Computed values

- Ta8N5 (P4/mmm): LDA average DOS within approximately ±0.4 eV of the Fermi level 0.529 states/eV per atom
- LiNbMoO6 (R3): PET-OMat-S (machine-learned potential) (remark: without LO-TO splitting) highest Γ-point phonon frequency 906 cm^-1
- ordered GaP0.5As0.5 (Pmn2_1): PET-OMat-S (machine-learned potential) volume per atom 22.3 Å³/atom
- NbW3Ge2Si6 (Cm): PBE (remark: doubtful: it includes the strain energy of another functional's geometry) formation energy per atom -0.26 eV atom⁻¹
- InCu3O2 (R-3m), +3.6% (0001) biaxial strain: r2SCAN average DOS within approximately ±0.2 eV of the Fermi level 0.032 states/eV per atom, total energy per atom referenced to zero strain 5.711 meV atom⁻¹, mean biaxial stress (tension positive) 1.612 GPa
- 2H-WSe2 (P63/mmc), +3.6% biaxial strain in the (0001) plane: PBE+D3(BJ) (remark: without LO-TO splitting) highest Γ-point phonon frequency 295 cm^-1; vs expt.: unstrained WSe2 (P63/mmc): highest zone-centre phonon = 310 cm⁻¹ (resonant Raman scattering)
- BaSn3O4 (Cm): rev-vdW-DF2 volume per atom 18.5 Å³/atom
- Be5Zn (P6/mmm), on the lattice of Be5Sc: PET-OMAD-S (machine-learned potential) elastic constant C44 79.86 GPa, ν (Hill average) 0.173, longitudinal sound velocity vl (polycrystalline) 7.017 km/s, S-wave velocity of the polycrystalline material 4.413 km/s, Debye temperature ΘD from the average sound velocity 665.8 K
- NiPt (R-3m): vdW-DF-C09 average DOS within approximately ±0.2 eV of the Fermi level 1.575 states/eV per atom, avg. Fermi velocity vF 3.156 10⁵ m/s, spin polarisation of the electronic states near the Fermi level -66.94 %, maximum local spin moment 0.783 Bohr magnetons; vs expt.: Ni0.5Pt0.5 (alloy, Fm-3m): ordered moment = 0.28 μB (for Ni, magnetic diffuse neutron scattering)
- CaIrO3 (I4/mcm): PBEsol (remark: doubtful: it includes the strain energy of another functional's geometry) formation energy per atom -1.65 eV atom⁻¹
- Ge5S2SeTe2 (I4mm): PBE volume per atom 24.4 Å³/atom
- ordered Sn0.5Ge0.5Se2 (P2/m), -3% (100) biaxial strain: LDA volume per atom 22.6 Å³/atom
- WRe (Cmmm), +2% (100) biaxial strain: PBEsol unit-cell parameter a 3.045 Å, unit cell dimension b 4.524 Å, c-axis length 4.483 Å, volumetric mass density 19.90 g/cc, ⟨dNN⟩ 2.710 Å, shortest W nearest-neighbour distance 2.710 Å
- Pb2RuSnO6 (P4/mmm): PBE (remark: doubtful) magnetization M 0.13 μB per atom
- YSc4GaN6 (Cm), -0.5% (100) biaxial strain: r2SCAN unit-cell parameter a 10.23 Å, unit cell dimension b 4.536 Å, c-axis length 6.410 Å, volumetric mass density 4.991 g/cc, ⟨dNN⟩ 2.187 Å, shortest N nearest-neighbour distance 2.146 Å
- In2Al5P7 (R3m), lattice parameters set to In2Ga5P7 values: PBE mh* (harmonic average over directions) 0.350 m_0
- La2Au2GeSn (P3m1): PET-MAD-S 1.6 (machine-learned potential) (remark: without LO-TO splitting) highest Γ-point phonon frequency 178 cm^-1
- LiTi2Te4 (Fd-3m): PBEsol (remark: doubtful) average DOS within approximately ±0.4 eV of the Fermi level 0.606 states/eV per atom, spin polarisation of the electronic states near the Fermi level 47.11 %
- ZnY6Ag (P-6m2), lattice parameters set to MgY6Ag values: PBE calculated band-gap energy 0.00 eV
- In3GaSe3S (P3m1), +0.5% (0001) biaxial strain: PBE+D3(BJ) volume per atom 27.6 Å³/atom
- Zr3Si3P8 (P-6), under an applied pressure of 10 GPa: PBE average DOS within approximately ±0.4 eV of the Fermi level 0.389 states/eV per atom
- SnPtS2Se2 (Pm): GW (G0W0 from PBE) calculated band-gap energy 0.82 eV
- α-Zr, +2.25% [0001]/[1-100] shear strain: PBE ⟨dNN⟩ 3.156 Å, shortest Zr nearest-neighbour distance 3.156 Å, longest center-to-vertex distance in the Zr coordination polyhedron 3.233 Å
- Cs2Sn2Br3I3 (Pmmm), +1.5% biaxial strain in the (001) plane: PBE mean biaxial stress (tension positive) 0.616 GPa
- rocksalt KF, +3.6% (111) biaxial strain: PBEsol+D3(BJ) calculated band-gap energy 6.16 eV; vs expt.: unstrained KF (rocksalt, Fm-3m): band gap = 10.7 eV
- NaCaNiF6 (P-31c): PBE+U formation energy per atom -2.96 eV atom⁻¹
- SiH (P-3m1), -2% (0001) biaxial strain: PET-MAD-S 1.6+D3(BJ) (machine-learned potential) (remark: without LO-TO splitting) highest Γ-point phonon frequency 2198 cm^-1
- KAg2AsO4 (I-42m): SevenNet-l3i5 (machine-learned potential) volume per atom 16.2 Å³/atom; vs expt.: volume = 15.42 Å³/atom (293 K, diffraction)
- CoPd (P3m1): r2SCAN (remark: doubtful: it includes the strain energy of another functional's geometry) formation energy per atom 0.04 eV atom⁻¹
- Na2Al2SiSn (P4mm): revPBE (remark: doubtful) average DOS within approximately ±0.2 eV of the Fermi level 0.178 states/eV per atom
- In4GaAs2P3 (I-4m2): PBE volume per atom 26.5 Å³/atom
- C2GeSi5 (Cm): PBEsol volume per atom 15.1 Å³/atom